Simulation summary

DFT-HSE06 run on tetragonal Cs2GeF2Cl4 [I4/mmm, No. 139] finished: volume per atom = 29.5 Å3/atom
DFT-PBEsol run on orthorhombic FeCo4Pd6Cu [Pmm2, No. 25] finished: volume per atom = 12.9 Å3/atom
SevenNet-l3i5 (machine-learned potential) run on Ir3S2Te4 [C2/m] finished: volume per atom = 22.4 Å3/atom
DFT-HSE06 run on orthorhombic Gd3Pd3CdSn2 [Amm2, No. 38] finished: volume per atom = 22.2 Å3/atom
PET-OMat-S (machine-learned potential) run on Ir3Cu4Al3 [P2/m] finished: volume per atom = 14.0 Å3/atom
DFT-r2SCAN run on tetragonal Zr8CuNiGa2 [P422, No. 89] finished: volume per atom = 19.6 Å3/atom
SevenNet-0 (machine-learned potential) run on rhombohedral CdGaAsS [R3m, No. 160] finished: volume per atom = 24.9 Å3/atom
DFT-PBEsol run on monoclinic Ga5P3As2 [Cm, No. 8] finished: volume per atom = 21.1 Å3/atom
DFT-r2SCAN run on monoclinic RuRh2Pt6 [C2/m, No. 12] finished: volume per atom = 14.7 Å3/atom
MEAM (force field) run on rhombohedral CoPd [R-3m, No. 166] finished: volume per atom = 13.0 Å3/atom
DFT-PBEsol run on monoclinic Na2ZrSe3 [C2/m, No. 12] finished: volume per atom = 23.4 Å3/atom [experimental value: volume = 23.81 Å³/atom (diffraction)]
DFT-r2SCAN run on ScPt2In [Fm-3m] finished: volume per atom = 17.5 Å3/atom
DFT-r2SCAN run on Rh2ZnB [Cmcm] finished: volume per atom = 11.8 Å3/atom
DFT-PBEsol run on K2CuBrCl6 [I4/mmm] finished: volume per atom = 27.5 Å3/atom
DFT-PBEsol run on Ir4Co5 [I4/mmm] finished: volume per atom = 12.0 Å3/atom
DFT-r2SCAN run on trigonal NaLiZnTe2 [P3m1, No. 156] finished: volume per atom = 26.2 Å3/atom
DFT-PBEsol run on tetragonal Pd20Ag3Au [I4/mmm, No. 139] finished: volume per atom = 14.9 Å3/atom
DFT-HSE06 run on orthorhombic Ca2CuAu [Cmmm, No. 65] finished: volume per atom = 23.9 Å3/atom
DFT-PBEsol run on orthorhombic SrCoIrGe2 [F222, No. 22] finished: volume per atom = 17.9 Å3/atom
DFT-PBEsol run on cubic Mo3Rh [Pm-3n, No. 223] finished: volume per atom = 15.0 Å3/atom
DFT-r2SCAN run on orthorhombic LaTaN2O [Pbcm, No. 57] finished: volume per atom = 13.2 Å3/atom
DFT-r2SCAN run on orthorhombic SrO2 [Immm, No. 71] finished: volume per atom = 15.2 Å3/atom [experimental value: SrO2 (I4/mmm): volume = 13.76 Å³/atom (diffraction)]
MACE-MPA-0 (machine-learned potential) run on rhombohedral TiPd4Al3 [R-3m, No. 166] finished: volume per atom = 14.9 Å3/atom
DFT-PBEsol run on Ag6Ga4Al2Se5S7 [P1] finished: volume per atom = 22.1 Å3/atom